Computed values

Crystal & Space group & Case & Method & Remark & Result & lab value \\
\hline
Ag5NiSn2 & Pmm2 & - & GGA-PBEsol & - & cell length a 4.617 angstrom; b-axis lattice constant 5.774 angstrom; cell length c 5.152 angstrom; crystallographic density D$_x$ 10.10 g/cm³; average nearest-neighbour interatomic distance 2.801 angstrom; smallest first-neighbour distance of silver 2.792 angstrom & - \\
monoclinic ordered Ga$_{0.8}$Al$_{0.2}$As$_{0.2}$P$_{0.2}$Sb$_{0.6}$ & Cm & - & GGA-PBE & - & cell length a 13.98 angstrom; b-axis lattice constant 4.228 angstrom; cell length c 10.36 angstrom; crystallographic density D$_x$ 4.843 g/cm³; average nearest-neighbour interatomic distance 2.533 angstrom; lattice angle β of the conventional cell 119.5 ° & - \\
RbPb2I5 & I4/mcm & at 6 GPa & GGA-PBEsol & - & cell length a 8.411 angstrom; cell length c 14.06 angstrom; crystallographic density D$_x$ 7.576 g/cm³; average nearest-neighbour interatomic distance 3.168 angstrom; smallest first-neighbour distance of iodine 3.109 angstrom; distance from iodine to the furthest atom in its first coordination sphere 3.193 angstrom & - \\
rhombohedral LiScF$_4$ & R-3m & - & GGA-PBE & - & cell length a 3.716 angstrom; cell length c 17.23 angstrom; crystallographic density D$_x$ 3.092 g/cm³; average nearest-neighbour interatomic distance 2.118 angstrom; smallest first-neighbour distance of fluorine 1.992 angstrom; distance from fluorine to the furthest atom in its first coordination sphere 2.604 angstrom & - \\
orthorhombic Pt$_3$Pd$_3$GeSi$_2$ & Amm2 & under biaxial strain of +2.4% in the (001) plane & GGA-PBEsol & - & cell length a 3.571 angstrom; b-axis lattice constant 11.58 angstrom; cell length c 6.362 angstrom; crystallographic density D$_x$ 13.04 g/cm³; average nearest-neighbour interatomic distance 2.447 angstrom; smallest first-neighbour distance of palladium 2.364 angstrom & - \\
tetragonal ordered Al$_{0.5}$Ga$_{0.5}$P & P-4m2 & P-4m2 configuration, 67% heteroatomic pairs & GGA-PBEsol & - & cell length a 3.865 angstrom; cell length c 16.35 angstrom; crystallographic density D$_x$ 3.236 g/cm³; average nearest-neighbour interatomic distance 2.364 angstrom & - \\
monoclinic Ga$_6$AlP$_2$As$_5$ & Cm & - & GGA-PBE & - & cell length a 17.48 angstrom; b-axis lattice constant 4.019 angstrom; cell length c 9.827 angstrom; crystallographic density D$_x$ 4.574 g/cm³; average nearest-neighbour interatomic distance 2.436 angstrom; lattice angle β of the conventional cell 111.9 ° & - \\
orthorhombic NiSi & Pmmn & - & GGA-PBE & doubtful & cell length a 3.054 angstrom; b-axis lattice constant 3.248 angstrom & a = 3.021 Å (synchrotron powder XRD, on the paper's own axes) \\
rhombohedral ordered In$_{0.5}$Ga$_{0.5}$P$_{0.5}$As$_{0.5}$ & R3m & - & LDA & - & cell length a 4.035 angstrom; cell length c 19.96 angstrom; crystallographic density D$_x$ 5.140 g/cm³; average nearest-neighbour interatomic distance 2.448 angstrom; smallest first-neighbour distance of indium 2.524 angstrom; distance from indium to the furthest atom in its first coordination sphere 2.543 angstrom & - \\
Li4I3Cl & Pm-3m & - & GGA-PBE & - & cell length a 5.857 angstrom; crystallographic density D$_x$ 3.668 g/cm³; average nearest-neighbour interatomic distance 2.929 angstrom & - \\
orthorhombic Mg$_2$TlAlCl$_8$ & Cmmm & pressurized to 1 GPa & GGA-PBEsol & - & cell length a 8.118 angstrom; b-axis lattice constant 8.680 angstrom; cell length c 8.008 angstrom; crystallographic density D$_x$ 3.317 g/cm³; average nearest-neighbour interatomic distance 2.427 angstrom; smallest first-neighbour distance of chlorine 2.284 angstrom & - \\
orthorhombic Al$_3$PN$_2$ & Cmc2$_1$ & [001] axis strained uniaxially by -4.5% & GGA-PBE & - & cell length a 10.33 angstrom; b-axis lattice constant 5.851 angstrom; cell length c 5.131 angstrom; crystallographic density D$_x$ 2.998 g/cm³; average nearest-neighbour interatomic distance 1.979 angstrom; smallest first-neighbour distance of nitrogen 1.893 angstrom & - \\